Computed values

We ran DFT-HSE06 on the orthorhombic GaB2P3(100) surface in Imm2 (8.4 Å film) and found that its EA is 4.55 eV.
When ZrIrCo4 in F-43m is calculated with DFT-r2SCAN, the near-Fermi-level density of states (DOS, window half-width ≈ 0.4 eV) is 1.003 states/eV per atom, the spin polarization P close to the Fermi level is -56.28 % and the maximum atom-resolved spin moment is 1.777 μB.
We ran DFT-PBEsol on the neutral point defect V_N (site 2 of 7) in orthorhombic Sc4In2AlN7 in Imm2 (28-atom cell) (remark: doubtful) and found that its total magnetization of the cell is 0.194 μB and its maximum atom-resolved spin moment is 0.023 μB.
We ran DFT-PBEsol on the neutral point defect V_Tl in tetragonal Li2TlI3 in P-4m2 (48-atom cell) and found that its calculated widest DOS gap near the Fermi level E_F is 2.792 eV and its calculated highest occupied to lowest unoccupied eigenvalue gap is 0.000 eV.
We ran HSE12s on the (110) surface plane of cubic manganese aluminum (MnAl) in Pm-3m (10.3 Å film) and found that its work function Φ is 4.23 eV.
We ran BEEF-vdW on the monoclinic CoFe2Se4(010) surface in C2/m (3.5 Å film) (remark: doubtful: it includes the strain energy of another functional's geometry) and found that its surface energy is 0.12 J m-2.
When the point defect Ir_Pd in L12 PdCu3 in Pm-3m (1 in 8) is calculated with DFT-HSE06, the near-Fermi-level density of states (DOS, window half-width ≈ 0.4 eV) is 0.283 states/eV per atom.
We ran DFT-PBEsol on Zr6TeSe5 in P-62m and found that its longitudinal sound velocity v_l (polycrystalline) is 5.517 km/s, its polycrystalline transverse sound velocity is 3.197 km/s and its Debye temperature Θ_D from the average sound velocity is 389.6 K.
We ran DFT-r2SCAN on the cubic CoGaGe(110) surface in F-43m (5.9 Å film) (remark: doubtful) and found that its near-Fermi-level density of states (DOS, window half-width ≈ 0.2 eV) is 0.787 states/eV per atom.
We ran DFT-PBEsol on a (10-10) film of Mn3Ga (about 9 Å thick, with In for the outermost Ga) (remark: doubtful) and found that its magnetization M is 0.37 μ_B/atom.
When the neutral point defect V_Sb (site 1 of 4) in tetragonal In6AlSb7 in I-4m2 (28-atom cell, from the pure elements) is calculated with PET-OMat-S (machine-learned potential), the formation energy is 1.80 eV.
When the tetragonal BaRuIrAs2(100) surface in I-4m2 (4.1 Å film) is calculated with DFT-r2SCAN, the surface energy is 1.17 J m-2.
When rhombohedral Ba3Y4O9 in R3 is calculated with DFT-HSE06, the calculated widest DOS gap near the Fermi level E_F is 4.932 eV and the calculated highest occupied to lowest unoccupied eigenvalue gap is 4.932 eV. When it is measured, the band gap is 5.59 eV (powder, diffuse reflectance).
We ran DFT (LDA) on tetragonal MoPO5 in P4/n and found that its maximum atom-resolved spin moment is 0.657 μB.
We ran DFT-PBEsol on the hexagonal Zr6VGa2(10-10) surface in P-62m (13.0 Å film) and found that its work function Φ is 3.64 eV.
When monoclinic Rh5Cu in C2/m is calculated with BLYP (remark: doubtful: it includes the strain energy of another functional's geometry), the formation energy from the elements is 0.10 eV per atom.
When the point defect Cl_S (2-fold site) in monoclinic In5As3S3 in Pm (1 in 9) is calculated with DFT-r2SCAN, the lattice constant a is 4.233 Å, the cell length b is 12.55 Å, the unit cell dimension c is 6.027 Å, the avg. dopant–NN distance (2 neighbors) is 2.538 Å and the relative change in volume per atom is 1.710 %.
We ran DFT-r2SCAN on the (100) surface of PtNi2Cu5 in I4/mmm (5.4 Å film) and found that its work function Φ is 4.87 eV.
When the point defect Mn_W in scheelite strontium tungstate (1 in 8) is calculated with DFT-r2SCAN, the ΔE_sub is 4.50 eV.
When Fe substituting for Al in V3Al in Pm-3n (1 in 8) is calculated with DFT-r2SCAN, the near-Fermi-level density of states (DOS, window half-width ≈ 0.4 eV) is 1.137 states/eV per atom, the spin polarization P close to the Fermi level is -12.77 %, the total magnetization of the cell is 10.06 μB and the maximum atom-resolved spin moment is 1.996 μB.
We ran rVV10 on Mg2Cd2AsSe2I in P1 (remark: doubtful: it includes the strain energy of another functional's geometry) and found that its energy of mixing ΔE_mix (reference states: Cd4AsSe2I and Mg4AsSe2I, both in space group I-4) is -7.806 meV/atom.
We ran DFT-PBEsol on the point defect Pd_Be in B3 beryllium sulphide (1 in 27) (remark: doubtful: the moment doesn't fit the electron count, so bands are partly filled on this k-mesh) and found that its calculated widest DOS gap near the Fermi level E_F is 1.772 eV and its calculated highest occupied to lowest unoccupied eigenvalue gap is 0.000 eV. When undoped BeS (F-43m) is measured, the band gap is 5.5 eV.
We ran PET-MAD-S 1.6 (machine-learned potential) on In4AlN5 in Cm and found that its formation energy from the elements is -0.38 eV per atom.
We ran v2-sregTM on an atomically thin sheet of trigonal YSiTe3 in P-31m (1 layer) and found that its effective mass of electrons is 0.40 mₑ.